Within GGA-PBEsol, FeTe6Ti3 (R-3) is found to have a volume of 22 Å³/atom.

Within GGA-PBEsol, Pb2S2SeZn (Cmc21) (-1% equibiaxial strain in (001)) is found to have a volume of 27 Å³/atom.

PbZnSSe (R3m) (at 2 GPa) was studied in r2SCAN+rVV10, where its volume equals 26 Å³/atom.

AsCu3Se4 (Amm2) was studied in GGA-PBEsol, where its volume equals 21 Å³/atom.

Within HSE, Ca2GaPt2Sn3 (Cm) is found to have a volume of 22 Å³/atom.

Experimentally, unstrained Cr2HgO4 (Fd-3m) has a volume of 11.53 Å³/atom (293 K, diffraction). Within HSE, Cr2HgO4 (I41/amd) (-3% equibiaxial strain in (100)) is found to have a volume of 11 Å³/atom.

Within PET-OMat-S (machine-learned potential), Ni2SbSn (Amm2) is found to have a volume of 17 Å³/atom.

Within GGA-PBEsol, Li2NbO3 (Immm) is found to have a volume of 9 Å³/atom.

C4H10 (P21/c) (at 1 GPa) was studied in r2SCAN+D3(BJ), where its volume equals 7 Å³/atom.

Within r²SCAN, AuO2Sr (C2/m) (uniaxially strained by -1% along [010]) is found to have a volume of 16 Å³/atom.

Within GGA-PBEsol, Rh2CoAl3 (P4/mmm) is found to have a volume of 13 Å³/atom.

Within HSE, CdHg4S2Se3 (Imm2) is found to have a volume of 28 Å³/atom.

Within r²SCAN, CdHg2Zn2S5 (C2221) is found to have a volume of 23 Å³/atom.

SrMoAsO2 (P4/mmm) was studied in SOGGA, where its volume equals 16 Å³/atom.

Within GGA-PBEsol, TiSeO (P31) is found to have a volume of 23 Å³/atom.

When unstrained CdCu2GeS4 (Pmn21) is measured, the volume is 19.85 Å³/atom (diffraction). wurtzite-stannite CdCu2GeS4 (uniaxially strained by +0.8% along [001]) was studied in PET-OMAD-S (machine-learned potential), where its volume equals 19 Å³/atom.

InTe4Zr2 (P2/m) was studied in r²SCAN, where its volume equals 34 Å³/atom.

Within r2SCAN+D3(BJ), P8S9 (R-3m) is found to have a volume of 18 Å³/atom.

AuCu3Zn (C2/c) was studied in GGA-PBEsol, where its volume equals 13 Å³/atom.

Within r²SCAN, Ta2MoWPt2Al10 (Fmm2) (at 5 GPa) is found to have a volume of 15 Å³/atom.

Within HSE06+D3, CS2 (Pa-3) (-0.8% equibiaxial strain in (001)) is found to have a volume of 30 Å³/atom.

Ag3CuF8 (R-3m) was studied in GGA-PBEsol, where its volume equals 12 Å³/atom.

MgMn3SeTe3 (Amm2) was studied in GGA-PBEsol (remark: not the ground state), where its volume equals 30 Å³/atom.

Within r²SCAN, Ag2Mg3P2S (P4/mmm) is found to have a volume of 18 Å³/atom.

Al3In5P4Sb4 (R3m) (+0.8% equibiaxial strain in (0001)) was studied in r²SCAN, where its volume equals 28 Å³/atom.

BeLi2SiTe4 (Fmm2) was studied in GGA-PBEsol, where its volume equals 27 Å³/atom.

When unstrained Nb2O5 (I4/mmm) is measured, the volume is 14.29 Å³/atom (diffraction). Within GGA-PBEsol, M-Nb2O5 (I4/mmm) (uniaxially strained by +2% along [110]) is found to have a volume of 14 Å³/atom.

Within GGA-PBEsol, Ga2InSe4 (P-42m) (+2.4% equibiaxial strain in (100)) is found to have a volume of 27 Å³/atom.

F6NO2Sb (Cmmm) (P = 4 GPa) was studied in rev-vdW-DF2 (remark: doubtful: two programs disagree under rev-vdW-DF2), where its volume equals 12 Å³/atom.

CeInLi2 (Fm-3m) was studied in GGA-PBEsol, where its volume equals 21 Å³/atom.

CuF2LiPb2S2 (P-4m2) (-2.4% equibiaxial strain in (001)) was studied in HSE, where its volume equals 17 Å³/atom.

GeMn4SiTa2 (P4/mmm) was studied in GGA-PBEsol, where its volume equals 13 Å³/atom.